Calculated properties

ZB GaAs, 3 GPa
functional: DFT (PBEsol)
remark: doubtful
lattice constant a: 5.617 Å
mean distance to the nearest neighbour: 2.432 Å
experiment: GaAs (cubic zinc blende, F-43m) at ambient pressure: a = 5.653 Å (XRD peak at bulk reference position)

TaNbCN (Cm, no. 8), Cm-ordered, unlike-pair fraction 75%
functional: PET-OMat-S (machine-learned potential)
volume: 11 Å³/atom

AlBNP (Pmm2, no. 25)
functional: PBE+D3(BJ)
lattice constant a: 2.912 Å
lattice constant b: 5.455 Å
lattice constant c: 6.074 Å
density: 2.848 g/cm³
mean distance to the nearest neighbour: 1.670 Å

AlCuO2 (P63/mmc, no. 194), lattice parameters set to ScCuO2 values
functional: DFT (PBEsol)
lowest optical phonon at the zone centre (negative if imaginary): 80.42 cm⁻¹
mean electronic relative permittivity: 5.203
long-wavelength refractive index (mean over directions): 2.281
experiment: unstrained AlCuO2 (R-3m): electronic permittivity = 3.6 (single crystal, along c, refractive index from interference fringes)

Cd4P6ICl (C2, no. 5)
functional: r2SCAN meta-GGA
shortest distance from P to its first shell of neighbours: 2.186 Å
longest distance from P to its first shell of neighbours: 2.197 Å

Ga2AlN3 (Cm, no. 8), +1.5% (001) biaxial strain
functional: MACE-MPA-0 (machine-learned potential)
volume: 12 Å³/atom

Cu3CrF6 (I4/mmm, no. 139)
functional: PBE+U
largest spin moment on one atom: 3.020 μB

GaSe, nanosheet
functional: PET-OMAD-S (machine-learned potential)
lowest optical phonon at the zone centre (negative if imaginary): 48.97 cm⁻¹

BaCaSn2O6 (P4mm, no. 99)
functional: rigid-ion Morse (force field)
remark: without LO-TO splitting
highest zone-center phonon: 798 cm-1

Ca2Zr2Se3Te3 (Amm2)
functional: DFT-LDA
density of states within about 0.2 eV of the Fermi level: 0.207 states/eV per atom

HfTi3Si4 (Pmmm, no. 47)
functional: DFT (PBE)
remark: doubtful: the k-mesh, or the interpolation on it, may be too coarse
density of states within about 0.2 eV of the Fermi level: 0.555 states/eV per atom

Cd2SSe (P3m1, no. 156), 1 GPa
functional: SevenNet-l3i5 (machine-learned potential)
volume: 28 Å³/atom

Si3Sb4 (Fd-3m, no. 227)
functional: DFT (PBE)
volume: 27 Å³/atom

CdZn3S3Se (P3m1), +1.5% biaxial strain in the (0001) plane
functional: DFT (PBEsol)
lowest optical phonon at the zone centre (negative if imaginary): 41.27 cm⁻¹

RuPt2Ni (P4/mmm, no. 123), [110] axis strained uniaxially by -1.2%
functional: PET-OMAD-S (machine-learned potential)
volume: 13 Å³/atom

H4MgZnO4 (C2/m, no. 12), [010] axis strained uniaxially by -0.75%
functional: PBE+D3(BJ)
calculated band gap: 3.0 eV

Na6ZnSb2 (C2/m, no. 12)
functional: DFT (PBE)
calculated band gap: 0.0 eV

NbMoS3Se (P3m1, no. 156)
functional: PBE+D3(BJ)
density of states within about 0.2 eV of the Fermi level: 0.453 states/eV per atom

Y2Sc2InGa2N7 (Imm2, no. 44), +1% (010) biaxial strain
functional: r2SCAN meta-GGA
remark: doubtful
electron effective mass: 0.40 m_e

BeVMn (Ama2, no. 40)
functional: DFT (PBEsol)
volume: 10 Å³/atom

Ba2AlTaO6 (Fm-3m, no. 225)
functional: HSE06 hybrid DFT
calculated smallest direct gap: 5.205 eV

rutile WO2 (P42/mnm, no. 136)
functional: DFT (PBEsol)
remark: without LO-TO splitting
highest zone-center phonon: 743 cm-1

WSiC2 (P63mc)
functional: DFT (PBEsol)
density of states within about 0.2 eV of the Fermi level: 0.461 states/eV per atom

TaN (P-62m), +3% biaxial strain in the (0001) plane, other dimensions held
functional: DFT (PBEsol)
remark: doubtful: the k-mesh, or the interpolation on it, may be too coarse
density of states within about 0.2 eV of the Fermi level: 0.103 states/eV per atom